Calculations on pyrite-type nickel fluoride (parallel spin configuration) with DFT (PBEsol) yield a volume per atom of 9.9 Å3/atom. Measurements on NiF2 (P42/mnm) find a volume of 11.11 Å³/atom (diffraction).

Calculations on the Nb-Ta-Ti compound Nb3TaTi4 (P4/mmm) with MACE-MPA-0 (machine-learned potential) (remark: doubtful: it relaxed to a cell whose proportions differ from the given one's by over 8%) yield a volume per atom of 17.6 Å3/atom.